trigonal SSeSn$_{2}$Te$_{2}$ (No. 156) by rVV10 (remark: doubtful: it relaxed to a cell whose proportions differ from the given one's by over 8%) => minimum optical phonon frequency ω$_{min}$ at the Γ point (imaginary modes negative) 21.20 1/cm
Ba4Hf3O10 (I4/mmm), +0.75% shear strain between [100] and [001] by DFT (PBEsol) => minimum optical phonon frequency ω$_{min}$ at the Γ point (imaginary modes negative) 50.06 1/cm
orthorhombic AuCa$_{2}$Ni$_{2}$ (No. 71) by DFT (PBEsol) => isotropic aggregate V$_{P}$ 4.199 km s⁻¹, aggregate shear-wave velocity V$_{S}$ 2.161 km s⁻¹, elastic Debye temperature θ$_{D}$ 271.1 K
Pt2Mo-type Ni$_{2}$V by WC (remark: without LO-TO splitting) => highest Γ-point phonon frequency 273 1/cm
monoclinic C$_{2}$CrN$_{4}$Nb$_{4}$V (No. 8), +1.5% biaxial strain in the (100) plane by PET-OMAD-S (machine-learned potential) => strain energy 9.403 meV/atom, direction-averaged in-plane stress σ$_{ip}$ (positive for tension) 9.729 GPa
tetragonal AgNi$_{2}$Pt$_{3}$ (No. 123) by r2SCAN meta-GGA (remark: doubtful) => G$_{Hill}$ 72.58 GPa, polycrystalline Young's modulus (Hill) 194.5 GPa, elastic stiffness coefficient c$_{11}$ 333.4 GPa, elastic stiffness coefficient c$_{12}$ 120.6 GPa, elastic stiffness coefficient c$_{13}$ 169.0 GPa, elastic stiffness coefficient c$_{33}$ 245.9 GPa
cubic perovskite GeO$_{3}$Sr, at 10 GPa by HSE06 hybrid DFT => V/N 10.5 Å³ per atom; vs expt.: GeO3Sr (C2/c) at ambient pressure: volume 15.91 Å³/atom (293 K, diffraction)
LaLuO3 (R-3) by PET-OMat-S+D3(BJ) (machine-learned potential) => V/N 15.2 Å³ per atom
η-AuSn$_{4}$ (No. 68), +1.6% biaxial strain in the (001) plane, other dimensions held by MACE-MPA-0 (machine-learned potential) => minimum optical phonon frequency ω$_{min}$ at the Γ point (imaginary modes negative) 18.48 1/cm
orthorhombic Pt$_{2}$W (No. 71), +1% biaxial strain in the (001) plane by HSE06 hybrid DFT => calculated energy band gap 0.00 eV
orthorhombic O$_{4}$RuV (No. 65) by CHGNet 0.3.0 (machine-learned potential) (remark: doubtful: it relaxed to a cell whose proportions differ from the given one's by over 8%) => minimum optical phonon frequency ω$_{min}$ at the Γ point (imaginary modes negative) 80.29 1/cm
tetragonal AlB$_{3}$N$_{4}$ (No. 115), +1.5% uniaxial strain along [110] by r2SCAN meta-GGA => minimum optical phonon frequency ω$_{min}$ at the Γ point (imaginary modes negative) 293.1 1/cm, average κ$_{L}$ at room temperature 215.4 W/m-K, lattice thermal conductivity perpendicular to the c axis at room temperature 252.4 W/m-K, lattice thermal conductivity κ$_{L}$ along c at room temperature 141.4 W/m-K, Tr(κ$_{L}$)/3 at room temperature with zero isotopic mass variance 241.7 W/m-K
D019 WCo3 (P63/mmc), -2% uniaxial strain along [0001] by BEEF-vdW => DOS within ~0.2 eV of E$_{F}$ 0.597 states/eV per atom, spin polarisation in the vicinity of the Fermi level -33.22 %, maximum spin magnetic moment on a single atom 0.392 μ_B
trigonal Al$_{2}$GaN$_{6}$Sc$_{3}$ (No. 164), on the lattice of Sc3InAl2N6 by r2SCAN meta-GGA => mean nearest-neighbour (NN) spacing 2.173 Å, average distance from the Ga site to its 6 nearest neighbors 2.173 Å
cubic CoLa$_{3}$Sn (No. 221), +0.8% biaxial strain in the (111) plane by r2SCAN+rVV10 => DOS within ~0.2 eV of E$_{F}$ 0.682 states/eV per atom
rhombohedral O$_{18}$Se$_{5}$Te$_{3}$ (No. 146) by r2SCAN+D3(BJ) => m$_{e}$* 3.29 m₀
ZrTiAg (P4/nmm) by HSE06 hybrid DFT => incompressibility 110 GPa
rhombohedral Ge$_{4}$N$_{8}$SiZr (No. 160) by r2SCAN meta-GGA => V/N 10.4 Å³ per atom
Co2Sn3 (P-3m1), on the lattice of Co2In3 by PBEsol+DMFT => largest screened d-shell local moment in the paramagnetic phase 0.122 μ_B, largest instantaneous d-shell magnetic moment 1.350 μ_B, quasiparticle mass enhancement 1.336
orthorhombic CdLi$_{2}$Se$_{2}$SnTe$_{2}$ (No. 42) by mBJ => m$_{e}$* 0.35 m₀
tetragonal Ag$_{3}$O$_{4}$U (No. 139) by HSE06 hybrid DFT => E$_{form}$ -1.52 eV atom⁻¹
tetragonal Pb$_{4}$SnTe$_{5}$ (No. 139) by GFN1-xTB (tight binding) => G$_{Hill}$ 50.27 GPa, polycrystalline Young's modulus (Hill) 128.6 GPa, elastic stiffness coefficient c$_{11}$ 169.6 GPa, elastic stiffness coefficient c$_{12}$ 140.3 GPa, elastic stiffness coefficient c$_{13}$ -17.41 GPa, elastic stiffness coefficient c$_{33}$ 324.4 GPa
monoclinic NiO$_{4}$W (No. 13), +3% biaxial strain in the (100) plane by HSE06 hybrid DFT (remark: not the ground state) => minimum optical phonon frequency ω$_{min}$ at the Γ point (imaginary modes negative) 82.64 1/cm
rhombohedral GeI$_{6}$Sr$_{2}$ (No. 166) by PET-OMAD-S+D3(BJ) (machine-learned potential) => G$_{Hill}$ 8.11 GPa, polycrystalline Young's modulus (Hill) 21.01 GPa, elastic stiffness coefficient c$_{11}$ 29.04 GPa, elastic stiffness coefficient c$_{12}$ 10.90 GPa, elastic stiffness coefficient c$_{13}$ 11.83 GPa, elastic stiffness coefficient c$_{33}$ 26.40 GPa
monoclinic Ba$_{2}$GeSe$_{6}$Si (No. 5) by HISS => V/N 29.5 Å³ per atom
tetragonal AgMgRuZr (No. 99) by r2SCAN meta-GGA => E$_{form}$ -0.28 eV atom⁻¹
rhombohedral KRhSeTe (No. 160) by PET-OMat-S (machine-learned potential) => maximum zone-centre phonon frequency ω$_{max}$ of the modelled cell 206.7 1/cm, energy of mixing ΔE$_{mix}$ (reference states: KRhSe$_{2}$ and KRhTe$_{2}$, both in space group R$\bar{3}$m) 6.172 meV/atom
tetragonal Ga$_{2}$InSb$_{3}$ (No. 119) by DFT (PBEsol) => incompressibility 48 GPa
monoclinic CGe$_{4}$Si$_{3}$ (No. 6), -2.4% biaxial strain in the (100) plane by SCAN => calculated energy band gap 0.00 eV
BaMgPdCd (R3m) by HSEsol (remark: without LO-TO splitting) => highest Γ-point phonon frequency 253 1/cm
hexagonal B$_{2}$Ta (No. 194) by HSE06 hybrid DFT => minimum optical phonon frequency ω$_{min}$ at the Γ point (imaginary modes negative) 95.11 1/cm
tetragonal Al$_{2}$Se$_{5}$ (No. 87), +1% biaxial strain in the (001) plane by PBEsol+D3(BJ)-ATM => minimum optical phonon frequency ω$_{min}$ at the Γ point (imaginary modes negative) 100.2 1/cm, direction-averaged optical dielectric constant 10.92, static refractive index n(0) averaged over directions 3.304, birefringence Δn (n$_{e}$ − n$_{o}$) -0.861